* Pt₇Gd₄Si₂ (No. 55): PBE+U lattice constant a 6.982 Å, cell length b 17.07 Å, length of lattice vector c 4.128 Å
* GaBNSb (No. 160): rev-vdW-DF2 formation energy per atom 0.04 eV/atom
* NbZr₂HfSe₈ (No. 160), at 4 GPa: PET-OMAD-S (machine-learned potential) volume 19.7 Å³ per atom
* Hf4NbN5 (I4/mmm), -2.4% biaxial strain in the (100) plane: DFT (PBE) E_strained − E_unstrained 21.83 meV/atom, avg. in-plane stress (+ = tension) -13.17 GPa
* Al₄AsPSb₂ (No. 6): GW (G0W0@PBE) computed band gap 1.28 eV
* TiHfMg₂O₆ (No. 123): r2SCAN meta-GGA electron band mass 0.33 m_e
* BiLiO₂ (No. 166): DFT (PBEsol) computed direct band gap 1.364 eV
* SnTiSe₄ (No. 119): DFT (PBE) formation energy per atom -0.51 eV/atom
* InAlSe2 (Cm), +1% uniaxial strain along [100]: PBE+D3(BJ) hole conductivity effective mass (directional harmonic mean) 0.315 m_e, E_strained − E_unstrained 0.447 meV/atom, uniaxial stress (tension positive) 0.629 GPa
* Al₇Rh₃MoW (No. 149): MACE-MPA-0 (machine-learned potential) volume 14.7 Å³ per atom
* hexagonal caesium cadmium bromide: HSE06@PBE computed band gap 3.98 eV [expt.: optical gap = 4.1 eV (experimental value quoted from earlier work)]
* Ag4PdNiSn2 (P-4m2): TPSS (remark: doubtful) Fermi-level density of states 0.425 states/eV per atom